Calculated properties

compound & space group & case & measured & method & remark & result \\
\hline
PdNb$_2$S$_6$ & C2/m & (010)-plane biaxial strain: +2.4% & - & vdW-DF2 & - & density of states within about 0.2 eV of the Fermi energy 0.161 states/eV per atom; strain energy E$_s$ 7.210 meV/atom; mean in-plane stress (negative in compression) 2.051 GPa \\
AgSb$_2$PSe$_2$ & I$\bar{4}$m2 & - & - & r²SCAN & - & volume per atom 26.7 Å³ per atom \\
MgCdCu3Ga & P63mc & - & - & r²SCAN & - & density of states within about 0.4 eV of the Fermi energy 0.192 states/eV per atom \\
Ti4FeCu3 & P4/mmm & - & - & GGA-PBEsol & - & formation enthalpy -0.15 eV/atom \\
C$_{10}$H$_9$N$_3$ & P$\bar{1}$ & at a pressure of 0.5 GPa & C10H9N3 (P-1) at ambient pressure: volume 10.40 Å³/atom (200 K, diffraction) & r2SCAN+D3(BJ) & - & volume per atom 9.3 Å³ per atom \\
GdCdGa & P63/mmc & - & - & GGA-PBEsol & - & density of states within about 0.2 eV of the Fermi energy 0.541 states/eV per atom; spin polarisation near the Fermi level -22.78 %; maximum site-projected spin moment 6.905 μB \\
KBaSb & F$\bar{4}$3m & - & - & LDA & doubtful & average high-frequency dielectric constant 6.348; directionally averaged long-wavelength refractive index 2.520 \\
RbTlSc$_2$Te$_4$ & P$\bar{6}$m2 & - & - & HSEsol & - & calculated lowest direct band-gap energy E$_{dir}$ 1.813 eV; hole conductivity effective mass (directional harmonic mean) 0.406 m_e \\
CsIBr & C2/m & ordered C2/m structure with 100% unlike-atom pairs & - & HSE06 & - & energy difference ΔE with respect to the Cm arrangement having 100% dissimilar-atom pairs -16.80 meV/atom \\
Ti2MoRh & Fm-3m & on the lattice of Ti2MoCo & - & HSE06 & - & calculated band gap E$_g$ 0.00 eV \\
ordered W$_{0.75}$Mo$_{0.25}$O$_3$ & I4mm & +2% equibiaxial strain in (110), other strain components zero & - & GGA-PBEsol & - & strain energy E$_s$ 10.65 meV/atom; mean in-plane stress (negative in compression) 6.178 GPa \\
MnAl & Pm-3m & -0.75% uniaxial strain along [111] & - & PBEsol+SOC & - & net magnetic moment μ 0.93 μB/atom \\